DFT results

ScInN2 (space group R-3m), -0.75% biaxial strain in the (0001) plane; HSE06; calculated min. direct gap 2.683 eV
GaNH2 (space group R3m, #160); LDA; calculated energy gap 3.36 eV
Sn3Ge4C (space group P3m1, #156), at 3 GPa; r²SCAN+D3(BJ); calculated energy gap 0.00 eV
KLiCdS2 (space group P2/c, #13); r2SCAN (remark: doubtful: two programs disagree under PBEsol); b-axis lattice constant 5.651 Å; Li-site bond length averaged over the 2 nearest neighbours 2.228 Å
CsKSe (space group R-3m, #166); PBEsol; calculated energy gap 1.93 eV
MgHgS2 (space group P-4m2); r2SCAN; calculated energy gap 1.51 eV
Zr4Cu (space group I4/mmm, #139); PBEsol; bulk modulus 108 GPa
Ir8PdPt (space group P4/m, #83); MACE-MPA-0 (machine-learned potential); enthalpy of formation 0.06 eV/atom
CaCd2GaAl (space group C2, #5); PET-OMat-S (machine-learned potential); maximum zone-centre vibrational frequency of the computational cell 250.7 cm⁻¹
MgLu3O (space group Pm-3m); r2SCAN; bulk modulus 81 GPa
CrB-type ScSi, uniaxially strained by -1% along [010]; HISS (remark: without LO-TO splitting); highest-frequency Γ mode without LO–TO splitting 415 cm⁻¹
Mo4S3SeTe4 (space group P3m1, #156); r²SCAN+rVV10; volume 21.7 Å^3/atom
CaIrRuSn2 (space group I-4m2, #119); PET-OMAD-S (machine-learned potential); lowest zone-centre optic mode frequency (negative when imaginary) 65.35 cm⁻¹
ScRhAg2 (space group I4/mmm, #139); LDA; DOS within ~0.2 eV of EF 0.355 states/eV per atom; mean Fermi velocity ⟨vF⟩ 4.812 10⁵ m/s
TiGeO4 (space group I-4m2), on the lattice of TiSnO4; r²SCAN+D3(BJ)-ATM; lowest zone-centre optic mode frequency (negative when imaginary) 141.5 cm⁻¹; mean clamped-ion dielectric constant 5.220; n∞ (orientational average) 2.285; birefringence (ne − no) 0.060
Cs3Ag3As2 (space group R-3m); r2SCAN; calculated energy gap 1.71 eV
LaMgAg (space group I4/mmm, #139); PBEsol; volume 25.2 Å^3/atom
V6IrCo (space group Pm-3, #200); PBEsol; enthalpy of formation -0.35 eV/atom
Zr4CN3 (space group I4/mmm, #139); r2SCAN; DOS within ~0.2 eV of EF 0.275 states/eV per atom
CuInGe2O6 (space group R3, #146); PBEsol; bulk modulus 169 GPa
BaPbBO3Br (space group P3, #143), under biaxial strain of -2.4% in the (0001) plane; PBEsol; lowest zone-centre optic mode frequency (negative when imaginary) 26.93 cm⁻¹; mean clamped-ion dielectric constant 3.485; n∞ (orientational average) 1.867; birefringence (ne − no) 0.002
MgZn2Cd3Se3Te3 (space group Cm, #8); PET-MAD-S 1.6 (machine-learned potential); arithmetic mean of the Voigt and Reuss shear moduli 17.49 GPa; Hill Young's modulus EH 46.24 GPa; maximum zone-centre vibrational frequency of the computational cell 251.9 cm⁻¹; mixing energy relative to MgCdSeTe and ZnCdSeTe in the R3m structure 1.773 meV/atom; Poisson's ratio νH in the Hill approximation 0.322; vL (polycrystal) 3.566 km s⁻¹
NaIr2 (space group Fd-3m, #227); MS-PBEl; enthalpy of formation 0.40 eV/atom
NiO (space group R-3m, #166), uniaxially strained by -2.25% along [11-20]; PBEsol; volume 8.7 Å^3/atom [measured: unstrained NiO (Fm-3m): volume = 9.12 Å³/atom (diffraction)]